| formula | symmetry | case | theory | remark | result | observed |
|---|---|---|---|---|---|---|
| Sr2Pd2SbAs | C2/m | - | HSE06 | - | alloy formation enthalpy from the P63/mmc parent compounds SrPdSb and SrPdAs 5.595 meV/atom | - |
| AgCu2PS4 | Pmn21 | -1.6% biaxial strain in the (001) plane | r²SCAN | - | lowest zone-centre optic mode frequency (negative when imaginary) 40.47 cm^-1; average high-frequency dielectric constant 7.888; polarization-averaged long-wavelength refractive index 2.808 | - |
| Cd3PBr2Cl | Pm | - | PBEsol | without LO-TO splitting | maximum zone-center phonon frequency (no LO-TO splitting) 353 cm^-1 | - |
| Hf3TiBi2P2 | P3m1 | - | PBEsol | - | elastic stiffness coefficient c33 193.8 GPa; elastic stiffness coefficient c44 109.2 GPa; polycrystalline Poisson's ratio ν (Hill average) 0.260; polycrystalline longitudinal elastic wave velocity v_l 4.382 km s⁻¹; transverse sound velocity v_t of the polycrystalline aggregate 2.495 km s⁻¹; Debye temperature derived from elastic moduli 303.6 K | - |
| Mg2SbAs3 | C2 | - | PBEsol | - | atomic volume 25.0 Å³ per atom | - |
| Cs3AgMoWO8 | P3m1 | - | HSE06 | - | lowest zone-centre optic mode frequency (negative when imaginary) 29.31 cm^-1 | - |
| NaMg4Sb3 | R-3m | - | r²SCAN | - | heat of formation -0.55 eV atom⁻¹ | - |
| SrNbNO2 | P4mm | - | optB88-vdW | - | calculated band-gap energy 1.29 eV | SrNbNO2 (alloy, I4/mcm): band gap = 1.9 eV (optical absorption edge) |
| KCuO | I4/mmm | +3% biaxial strain parallel to (001) | PBEsol | - | atomic volume 20.1 Å³ per atom | unstrained KCuO (I4/mmm): volume = 19.82 Å³/atom (diffraction) |
| Ag4Cd | Immm | - | PBEsol | - | DOS near E_F (about ±0.2 eV) 0.275 states/eV per atom | - |
| AgAlSe2 (silver aluminum selenide) | P42/m | - | r2SCAN0 | - | calculated direct gap E_g,dir 4.579 eV | AgAlSe2 (I-42d): band gap = 2.55 eV |
| K2NaLiZn2S4 | C222 | - | TASK | - | m_e* 0.38 mₑ | - |
| Ru5Ni | P-6m2 | - | PET-OMat-S (machine-learned potential) | - | atomic volume 13.4 Å³ per atom | - |
| Th4N4ClF3 | Cm | - | PBEsol | - | heat of formation -2.67 eV atom⁻¹ | - |
| Cs2Sb2SSe3 | P1 | - | r²SCAN | - | highest zone-center phonon frequency of the computed cell 324.2 cm^-1 | - |
| B4PAsSb2 | Pmm2 | under 6 GPa | PBEsol | - | atomic volume 14.5 Å³ per atom | - |